crystal; symmetry; case; functional; remark; result; experiment
AuSbSn; R-3m; -; LDA; -; near-Fermi-level density of states (DOS, window half-width ≈ 0.2 eV) 0.396 states/eV per atom; -
Mg4Zn3O7; R-3m; -3% biaxial strain in the (0001) plane; PBEsol; -; "directional harmonic mean hole mass ⟨1/mh*⟩⁻¹ 1.149 m_e; strain energy Es 21.07 meV per atom; avg. in-plane stress (+ = tension) -12.14 GPa"; -
CsPbI3; Cmcm; +1.6% biaxial strain in the (001) plane; PET-OMAD-S (machine-learned potential); -; cell volume per atom 45.0 Å³ per atom; unstrained CsPbI3 (Pnma): volume = 47.46 Å³/atom (295 K, diffraction)
ScTiCu2; P4/mmm; -; PET-OMat-S (machine-learned potential); -; incompressibility 101 GPa; -
PtSnSe3; C2/m; -; r2SCAN+rVV10; -; cell volume per atom 26.8 Å³ per atom; -
GeIn2S2Te2; Pmm2; at 0.5 GPa; HSE06; -; near-Fermi-level density of states (DOS, window half-width ≈ 0.4 eV) 0.189 states/eV per atom; -
Fe2CoNiGe8; Immm; +1.6% biaxial strain in the (010) plane; HSE06; -; net magnetic moment μ 0.18 μB/atom; -
ordered PtSe0.5S0.5; P4/mmm; -; AM05; -; formation energy per atom 0.11 eV per atom; -
Mo3Ni2AgAl15; Cm; -; r2SCAN; -; near-Fermi-level density of states (DOS, window half-width ≈ 0.4 eV) 0.460 states/eV per atom; -
Pb4Sn3S7; Imm2; -1.5% uniaxial strain along [100]; HSE12; -; cell volume per atom 25.5 Å³ per atom; -
Pd4In3; R-3; +2.25% uniaxial strain along [1-100], other dimensions held; HSE06; -; "near-Fermi-level density of states (DOS, window half-width ≈ 0.4 eV) 0.290 states/eV per atom; strain energy Es 4.457 meV per atom; stress along the uniaxial loading direction (positive for tension) 3.441 GPa"; -
Ti2Fe2Ir2SnAl; P-4m2; -1% uniaxial strain along [110]; MACE-MPA-0 (machine-learned potential); -; "strain energy Es 0.620 meV per atom; stress along the uniaxial loading direction (positive for tension) -1.422 GPa"; -
ordered Ba0.5Ca1.5SnSb2; C2; at 4 GPa; SevenNet-l3i5 (machine-learned potential); -; cell volume per atom 28.8 Å³ per atom; -
C2H4Se2; Pna21; -; HSE06+D3(BJ); -; "calculated minimum direct band gap 2.611 eV; directional harmonic mean hole mass ⟨1/mh*⟩⁻¹ 2.087 m_e"; -
Cu3Mg; Pm-3m; -; r2SCAN; -; incompressibility 112 GPa; -
Ba2AgIn7; P-4m2; -; PET-OMAD-S (machine-learned potential); without LO-TO splitting; highest optical phonon frequency at Γ 162 1/cm; -
Co2Cu3In5; P3m1; -; r2SCAN; -; "degree of spin polarisation around EF -29.62 %; maximum local spin moment 1.495 μ_B"; -
Sr2Pd2Ag; C2/c; -; rVV10; -; near-Fermi-level density of states (DOS, window half-width ≈ 0.2 eV) 0.325 states/eV per atom; -
Zr2BN; Cmcm; -; HSE06; -; incompressibility 219 GPa; -
CoPtV2Si4; Pm; -; PBEsol; -; formation energy per atom -0.47 eV per atom; -
RuRhCo6; Pmm2; -; PBEsol; -; formation energy per atom 0.10 eV per atom; -
GeBi2Sb2S7; P-3m1; -; r2SCAN+rVV10; -; "mass per unit volume 5.463 g/cm3; average nearest-neighbor distance ⟨dNN⟩ 2.719 Å; lattice constant a 3.929 Å; c 21.79 Å; mean radius of the first coordination shell around the sulfur site 2.791 Å"; -
GaBN2; P-6m2; at 4 GPa; rev-vdW-DF2; -; me* 0.40 m_e; -
TiMoMn4; F-43m; -1.6% biaxial strain in the (001) plane; r2SCAN; -; "strain energy Es 4.465 meV per atom; avg. in-plane stress (+ = tension) -3.608 GPa"; -